Simulation summary

## Ba3TaTi2O9 in P4/mmm, +2% biaxial strain in the (001) plane
r2SCAN meta-GGA results
relative change in the (001) interplanar spacing: -1.356 %

## MoTi in Cmmm
DFT (PBE) results
DOS within ~0.2 eV of E_F: 1.207 states/eV per atom
average electron speed at the Fermi level: 4.422 10⁵ m/s
G_VRH: 42.58 GPa
aggregate Young's modulus Y (VRH): 118.2 GPa

## Ge4SSe2Te in Pm, -0.75% axial strain in the [100] direction
r2SCAN+rVV10 results
calculated bandgap: 0.8 eV

## trisodium arsenide (Na3As) in P6_3/mmc
r2SCAN meta-GGA results
cell volume per atom: 25 Å³ per atom
observed: volume 25.17 Å³/atom (diffraction)

## Sb4Se3Te3, two-dimensional crystal, biaxial strain ε_∥ = +3%
DFT-LDA results
E_vac − E_CBM: 5.3 eV

## Ge2Ga2Te5 in P-3m1
DFT-LDA results
enthalpy of formation: -0.1 eV per atom

## ScGeSbTe4 in Cmme
DFT (PBE) results
a-axis lattice constant: 8.482 angstrom
length of lattice vector b: 11.85 angstrom
lattice parameter c: 8.610 angstrom
volumetric mass density: 5.753 g/cc
average nearest-neighbor distance: 2.974 angstrom

## MoWS2Se2 in P-6m2
PBE+D3(BJ) results
cell volume per atom: 19 Å³ per atom

## ZnCdS2 in P3m1
DFT (PBE) results
cell volume per atom: 23 Å³ per atom

## AlGaW6 in Pm-3
DFT (PBEsol) results
volumetric mass density: 16.38 g/cc
average nearest-neighbor distance: 2.548 angstrom
a-axis lattice constant: 4.955 angstrom
avg. NN distance at the W site (14 neighbors): 2.879 angstrom

## GeSnO4 in P-4m2
WC results
cell volume per atom: 11 Å³ per atom

## HfGe2SiO8 in Immm
DFT (PBE) results
m_e*: 0.28 m_0